Computed values

[GFN1-xTB (tight binding)] SnGe [F-43m], at 4.5 GPa (remark: without LO-TO splitting): highest optical phonon frequency at Γ = 253 cm⁻¹
[DFT-PBE] rhombohedral Co2RhIr [R-3m]: calculated energy gap = 0.00 eV
[DFT-PBE] Al2PAs [R3m], +1.5% uniaxial strain along [11-20]: average lateral strain = -0.370 %
[DFT (LDA)] orthorhombic GaZn3 [Immm], +2% (001) biaxial strain: density of states N(E) averaged over approximately E_F ± 0.2 eV = 0.287 states/eV per atom, mean magnitude of the group velocity on the Fermi surface = 12.92 10⁵ m/s
[DFT-r2SCAN] hexagonal SnIn3Pd8 [P-6m2]: density of states N(E) averaged over approximately E_F ± 0.4 eV = 0.365 states/eV per atom
[DFT (LDA)] CuI2 [P4/mmm] (remark: doubtful: it includes the strain energy of another functional's geometry): heat of formation = -0.15 eV/atom
[DFT (LDA)] monoclinic Pb5Ge3O8 [Cm]: m_e* = 0.63 m_0
[DFT (LDA)] hexagonal zinc oxide (ZnO) [P63/mmc] (remark: doubtful: it includes the strain energy of another functional's geometry): energy difference ΔE with respect to the zincblende phase = 288.9 meV/atom
[DFT-PBEsol] molybdenum diselenide (MoSe2), sheet: VBM depth below vacuum = 5.36 eV
[DFT (LDA)] rock-salt sodium chloride: calculated energy gap = 5.08 eV; vs experiment: band gap = 8.6 eV (298 K)
[DFT-r2SCAN] antifluorite Mg2Sn [Fm-3m], at 4.5 GPa: average volume per atom = 23.6 Å3/atom; vs experiment: Mg2Sn (Fm-3m) at ambient pressure: volume = 25.80 Å³/atom (diffraction)
[DFT-r2SCAN] cubic copper(I) selenide (Cu2Se) [Pn-3m]: calculated energy gap = 1.92 eV; vs experiment: Cu2Se (cubic, Fm-3m): band gap = 1.4 eV (indirect)
[BLYP] monoclinic ordered NiGe0.5Si0.5 [P21] (remark: doubtful: it includes the strain energy of another functional's geometry): heat of formation = 0.00 eV/atom
[DFT-PBEsol] rhombohedral Al2Ga3InN6 [R3], +3% (0001) biaxial strain: directionally averaged hole effective mass (harmonic mean) = 0.474 m_0, energy relative to the unstrained structure = 24.14 meV/atom, average in-plane stress (tensile positive) = 10.67 GPa
[PET-MAD-S 1.6 (machine-learned potential)] trigonal Al3PAs2 [P3m1]: average volume per atom = 22.1 Å3/atom
[DFT-PBEsol] rhombohedral SnIn3Au2 [R3m]: average volume per atom = 23.6 Å3/atom